DFT results

formula  space group  system  functional  remark  calculated band gap [eV]  measured
Hf2Ni2GaBi  P-4m2  -  BLYP  doubtful: the gap is so narrow that the bands may be crossed or inverted  0.1  -
Sn₂Si₄C₃Ge₃  Pmm2  biaxially strained by +1% in the (010) plane  AM05  -  0.0  -
U₃ReO₁₂  Im3̄m  +2.25% (110) biaxial strain, out-of-plane dimension fixed  LDA+U  -  1.6  -
C₁₀H₈As₃O₆V  C2  -  DSH  -  3.7  -
PbCdS2  P3m1  at 1 GPa  WC  -  1.0  -
CdSiO₃  R3̄c  fixed ZnSiO₃ cell  hybrid DFT (HSE06)  -  4.9  unstrained CdSiO3 (P21/c): band gap = 5.1 eV (powder, 10 K, synchrotron UV-VUV luminescence excitation edge)
C₁₀H₁₂O₈  P1̄  -  HLE16  -  3.3  -
TaMnNi2  P4/mmm  -  PBEsol+SOC  -  0.0  -
Co₃Zn₂B₂  Cmmm  collinear AFM, moments changing sign from one (100) plane to the next  HISS  doubtful: the cell isn't fully relaxed  0.0  -
cubic Cs₂AgBiBr₆  -  pressurized to 3 GPa  r²SCAN+D3(BJ)  -  1.4  Cs2AgBiBr6 (cubic double perovskite, Fm-3m) at ambient pressure: band gap = 1.87 eV (300 K, optical absorption)
Ba₆ZrO₈  Fm3̄m  -  hybrid DFT (HSE06)  -  4.0  -
SrIn₅O₈  F4̄3m  -  DFT (r2SCAN)  -  0.0  -